With r²SCAN, we obtain for BeLiH3 (space group R-3c, #167) a volume of 6.2 Å³ per atom. Experiment gives BeLiH3 (Pnma) a volume of 6.30 Å³/atom (diffraction).
Calculations on SiOCl2 (space group P-1, #2) with r2SCAN+D4 yield a volume of 22.9 Å³ per atom.
Calculations on RbNiCrF6 (space group F-43m) with GGA-PBE yield a volume of 14.2 Å³ per atom.
With r2SCAN+rVV10, we obtain for SnCsCl3 (space group R3c, #161) a volume of 33.6 Å³ per atom. As measured, SnCsCl3 (Pm-3m) has a volume of 33.35 Å³/atom (diffraction).
With GGA-PBE, we obtain for Rb2KRhF6 (space group Fm-3m) a volume of 18.6 Å³ per atom. In experiments on it, the volume is 17.48 Å³/atom (diffraction).
With GGA-PBE, we obtain for UAsSe (space group P4/nmm) a volume of 22.3 Å³ per atom. In the lab, UAsSe (P4/nmm) shows a volume of 22.11 Å³/atom (diffraction).
Calculations on PtTm3 (space group Pnma, #62) with r²SCAN yield a volume of 26.0 Å³ per atom.
With r²SCAN, we obtain for NiYAs (space group P6_3/mmc, #194) a volume of 18.1 Å³ per atom.
With PBE+U, we obtain for Fe3Zn2Ag5O10 (space group C2/m, #12) a volume of 12.8 Å³ per atom.
Calculations on Sr (space group Fm-3m) with r²SCAN yield a volume of 57.2 Å³ per atom. Measurements on Sr (Fm-3m) find a volume of 56.32 Å³/atom (diffraction).
With r2SCAN+rVV10, we obtain for GaAgI4 (space group I-4, #82) a volume of 38.3 Å³ per atom.
Calculations on CrB2 (space group R-3m, #166) with GGA-PBE yield a volume of 7.8 Å³ per atom. Experimentally, CrB2 (P6/mmm) has a volume of 7.82 Å³/atom (diffraction).
With r2SCAN+U, we obtain for CrPt2O6 (space group C2/m, #12) a volume of 10.8 Å³ per atom.
Calculations on Al2AgNaS4 (space group I-4, #82) with HSEsol yield a volume of 21.5 Å³ per atom.
Calculations on Pt2YGe2 (space group P4/nmm, #129) with r²SCAN yield a volume of 18.4 Å³ per atom.
With r²SCAN, we obtain for NiBiO3 (space group R3c, #161) a volume of 11.4 Å³ per atom.
With r²SCAN, we obtain for AlScO3 (space group R3c, #161) a volume of 9.8 Å³ per atom. When AlScO3 (Pnma) is measured, the volume is 9.30 Å³/atom (293 K, diffraction).
Calculations on VTbBa2O6 (space group Fm-3m, #225) with r²SCAN yield a volume of 14.2 Å³ per atom.
With r²SCAN, we obtain for CdBaGeS4 (space group I-4, #82) a volume of 26.9 Å³ per atom.
Calculations on KCuThS3 (space group Cmcm) with GGA-PBEsol yield a volume of 24.3 Å³ per atom.
With GGA-PBE, we obtain for BaTiSe3 (space group P63/mmc) a volume of 26.3 Å³ per atom.
Calculations on CrKTe2 (space group R-3m, #166) with r2SCAN+rVV10 yield a volume of 29.0 Å³ per atom.
With GGA-PBEsol, we obtain for Cu3NiN (space group Pm-3m, #221) a volume of 10.6 Å³ per atom.
Calculations on CoCuCs3O5 (space group P-1, #2) with r²SCAN yield a volume of 22.1 Å³ per atom.